DFT results

GGA-PBEsol predicts that ZrTiVN in P-6m2 has an average DOS within approximately ±0.2 eV of the Fermi level of 1.146 states/eV per atom.

In the lab, unstrained SiC (cubic, F-43m) shows a smallest direct gap of 6.0 eV (300 K). HSE06@PBE gives 4H-silicon carbide ((0001)-plane biaxial strain: +1.5%) a calculated direct band gap of 4.415 eV.

PET-OMat-S (machine-learned potential) predicts that InGaAlAs3 in P63mc has an elastic stiffness constant C44 of 27.56 GPa, an isotropic Poisson ratio (VRH) of 0.263, a calculated Vickers hardness (empirical relation) of 4.857 GPa, a polycrystalline P-wave velocity of 4.605 km s⁻¹, an aggregate shear-wave velocity VS of 2.611 km s⁻¹ and a Debye temperature (elastic) of 293.3 K.

SevenNet-l3i5+D3(BJ) (machine-learned potential) gives NaSbSe2 in R-3m a bulk modulus K of 41 GPa.

PBE+D3(BJ) predicts that BiVS4 in P2/m has a magnetization M of 0.02 μ_B/atom.

rigid-ion Morse (force field) predicts that Mg3ZnSi2O8 in Pmc21 (remark: without LO-TO splitting) has a highest-frequency Γ mode without LO–TO splitting of 912 cm^-1.

SevenNet-0 (machine-learned potential) predicts that HfNbTi2O8 in P422 ((100)-plane biaxial strain: -2.4%) (remark: doubtful: the cells may differ in a second way, such as a distortion that only some of them made, so their differences needn't come from the stated change) has a mean atomic volume of 10.4 A^3/atom.

GGA-PBEsol gives BaAl2SnO6 in R32 (at p = 7.5 GPa) a mean atomic volume of 10.6 A^3/atom.

PET-OMat-S (machine-learned potential) predicts that Fe6PtNi in P4/mmm (ε_[110] = +0.75%, uniaxial) (remark: doubtful: it relaxed to a cell whose proportions differ from the given one's by over 8%) has a mean atomic volume of 12.3 A^3/atom.

Experiment gives unstrained GaN (P63mc) a highest zone-centre phonon of 692 cm⁻¹ (300 K, inelastic x-ray scattering). GGA-PBEsol gives GaN (gallium(III) nitride) (constrained to the AlN lattice) (remark: without LO-TO splitting) a highest-frequency Γ mode without LO–TO splitting of 756 cm^-1.

PET-MAD-S 1.6+D3(BJ) (machine-learned potential) predicts that InGaTe2 in R3m has a Voigt–Reuss–Hill shear modulus of 14.85 GPa, a polycrystalline Young's modulus (Hill) of 37.13 GPa, an elastic stiffness constant C11 of 64.75 GPa, an elastic stiffness constant C12 of 19.31 GPa, an elastic stiffness constant C13 of 11.19 GPa and an elastic stiffness constant C33 of 29.45 GPa.

HSE06@PBE predicts that InBN2 in Cmm2 has a calculated bandgap of 1.01 eV.